Crystal  Symmetry  Functional  Mean atomic volume [Å3/atom]  experiment
MgCo3O(PO4)3  No. 2  r2SCAN+U  11  -
Na3Pm2(BO3)3  No. 38  r2SCAN  12  -
C24H24CoN6O4  No. 2  r2SCAN+rVV10  9  -
AgGa3Sn  No. 11  r2SCAN  21  -
Li3TcO4  No. 59  r2SCAN  10  -
Tl2CuPdF6  I4/mmm  r2SCAN+U  15  -
BaYbCdSbP  Cmc21  r2SCAN+rVV10  29  -
B2 LuRh  -  r2SCAN  19  volume = 18.50 Å³/atom (diffraction)
Ba2NdPaAs4  No. 10  r2SCAN+rVV10  31  -
YPa2O6  No. 71  r2SCAN  13  -
CaLaPtCu  No. 216  r2SCAN  23  -
NaLiMgSn  No. 216  r2SCAN  22  -
Ni25Si9  No. 147  r2SCAN  11  -
Hf2PtCu  No. 11  r2SCAN  18  -
WRu5  No. 38  r2SCAN  14  -
Sr5Mg18Si13  P-62m  r2SCAN  22  -
C14H16O  P-1  r2SCAN+rVV10  8  -
TiCoBi  No. 216  r2SCAN  18  -
CrSnO4  I-4m2  r2SCAN+U  12  -
KCrF3  No. 123  r2SCAN+U  15  KCrF3 (I4/mcm): volume = 14.69 Å³/atom (diffraction)
CaCu2SiSe4  No. 121  r2SCAN  23  -
IrSBr  No. 59  r2SCAN+rVV10  22  -
Rb2Au3  No. 71  r2SCAN  29  volume = 28.51 Å³/atom (diffraction)
CuPSe3  No. 148  r2SCAN+rVV10  22  -